Computed values

[revPBE] W6Mo [C2/m], (110) surface, 13.0 Å film: work function Φ = 4.11 eV
[LDA] Hf2GeN2O3 [Cmc21] (remark: doubtful: it includes the strain energy of another functional's geometry): ΔE_f = -2.40 eV/atom
[PBEsol] ordered Sn0.25Si0.25Ge0.5 [R3m, No. 160]: ΔE_f = 0.08 eV/atom
[r²SCAN] nickel monoaluminide (NiAl) [R-3m, No. 166]: volume = 12.2 Å^3/atom [experiment: NiAl (Pm-3m): volume 11.96 Å³/atom (diffraction)]
[LDA] TaNSe [P21/c, No. 14]: length of lattice vector a = 5.319 Å, lattice parameter b = 5.724 Å, cell parameter along the c axis = 5.611 Å, ρ_calc = 10.74 g/cm^3, nearest-neighbor distance averaged over all atoms = 2.218 Å, β (conventional cell) = 97.48 degrees
[LDA] gold monobromide (AuBr) [P42/ncm, No. 138], sheet, 2-layer slab: IP = 5.29 eV
[PBEsol] SrFeO2 [P4/mmm], Bi substituting for Fe, 1 in 8: length of lattice vector a = 3.954 Å, cell parameter along the c axis = 3.445 Å, doped-site bond distance d_avg, averaged over the 4 nearest neighbours = 2.190 Å, relative change in volume per atom = 4.567 %
[PBE] GeSiO4 [C2221], (110) surface, 5.1 Å film: computed E_g (direct) = 4.228 eV
[PBEsol] Hf2CH (10-10) surface [R-3m, No. 166], 3.8 Å thick layer: surface energy γ = 2.56 J/m²
[r²SCAN] Ge3H, sheet: electron affinity (EA) = 4.16 eV
[vdW-DF-C09] ordered W0.75Mo0.25Se2 [Pmm2, No. 25], neutral W-site vacancy (site 1 of 3), 24-atom supercell, referenced to the pure elements (remark: doubtful: it includes the strain energy of another functional's geometry): formation energy = 4.67 eV
[PET-OMat-S (machine-learned potential)] ordered In0.375Ga0.625N [P3m1, No. 156]: ΔE_f = -0.24 eV/atom
[HSE06@PBE] magnesium telluride (MgTe), (110) film, around 12 angstroms thick, outermost tellurium swapped out for sulfur: computed E_g (direct) = 1.415 eV
[PET-MAD-S 1.6 (machine-learned potential)] Nb6C2N [P312, No. 149]: Hill shear modulus = 68.95 GPa, Hill Young's modulus E_H = 186.7 GPa, frequency of the highest optical mode at Γ in the computed cell = 584.3 cm⁻¹, ΔE_mix vs. P-31m Nb2N and P-31m Nb2C = -0.728 meV per atom, polycrystalline Poisson's ratio ν (Hill average) = 0.354, polycrystalline longitudinal elastic wave velocity v_l = 6.221 km s⁻¹
[HSE06@PBE] orthorhombic GeS [Pnma], sheet, 2 layers: electron affinity (EA) = 3.18 eV [experiment: GeS (Pnma): electron affinity 4.11 eV (photoemission ionisation energy minus band gap)]
[PBE] ordered Hf0.5Ti0.5O2 [P-421m, No. 113], neutral Li interstitial defect, 24-atom supercell, referenced to the pure elements: formation energy = -1.06 eV
[PBE] ordered In0.5Al0.5N [P3m1, No. 156]: computed maximum gap around the Fermi energy = 0.362 eV, computed HOMO-LUMO energy gap ΔE_HL = 0.362 eV [experiment: In0.5Al0.5N (alloy, wurtzite, P63mc): optical gap 2.56 eV (film, sputtered on sapphire, degenerate n-type 10^20-10^21 cm-3, Burstein-Moss shifted)]
[PBEsol] Hf4Nb2C3N3 [Pm], neutral N vacancy (site 1 of 3), 24-atom cell, from the pure elements: formation energy = 2.84 eV
[HSE06] 1T-hafnium disulphide [P-3m1, No. 164], sheet, 2-layer slab: computed E_g (direct) = 2.932 eV
[LDA] ordered Ga0.75Al0.25N [Pm, No. 6], Pb at the Al position, substituted fraction x = 1/4 (remark: doubtful: it includes the strain energy of another functional's geometry): substitutional energy = 6.43 eV
[HSE06+D3(BJ)] bismuth oxysulphide (Bi2O2S) [I4/mmm, No. 139], (1 0 1) surface, 10.9 Å thick layer: electron affinity (EA) = 2.79 eV
[LDA] Cr3B4 [Immm]: electronic density of states near the Fermi level (within about 0.2 eV) = 0.672 states/eV per atom
[rev-vdW-DF2] Ge2SeS [Pmc21], sheet, 2 layers (remark: doubtful): electron affinity (EA) = 3.64 eV
[r²SCAN] TaW2MoN4 [P-3m1, No. 164], vanadium at the Ta position, substituted fraction x = 1/4: length of lattice vector a = 2.851 Å, cell parameter along the c axis = 11.52 Å, doped-site bond distance d_avg, averaged over the 6 nearest neighbours = 2.155 Å, relative change in volume per atom = -1.128 %
[r²SCAN] ordered Ga0.6Al0.4As0.4Sb0.6 [Cm, No. 8], neutral Sb antisite on the Al site (next to 4 Sb), 30-atom host supercell (remark: doubtful): total magnetic moment per cell = 0.249 μ_B, maximum atom-resolved spin moment = 0.052 μ_B
[PBE] B1 gallium(III) nitride, neutral N self-interstitial, 32-atom host supercell: maximum host-atom displacement = 0.637 Å
[r²SCAN] Ni [Fm-3m], Zn substituting for Ni, 1 in 27 (remark: doubtful): total magnetic moment per cell = 17.18 μ_B
[PBE+D3(BJ)] W2S3Se [P-6m2], neutral W vacancy (site 3 of 3), 36-atom cell, from the pure elements: formation energy = 6.20 eV
[r²SCAN] AlCu [P4/mmm, No. 123]: electronic density of states near the Fermi level (within about 0.2 eV) = 0.350 states/eV per atom
[PW91] WMoGeSi3 [P4mm] (remark: doubtful: it includes the strain energy of another functional's geometry): ΔE_f = -0.23 eV/atom
[HSE06] ordered SnS0.5Se1.5 [P3m1, No. 156], Nb at the Sn position (next to 6 Se), substituted fraction x = 1/8: total magnetic moment per cell = 1 μ_B, maximum atom-resolved spin moment = 0.447 μ_B
[PBEsol] PtRu2GaAl2 (1 0 0) surface [Cmmm, No. 65], 6.4 Å thick layer (remark: doubtful: it includes the strain energy of another functional's geometry): surface energy γ = 2.25 J/m²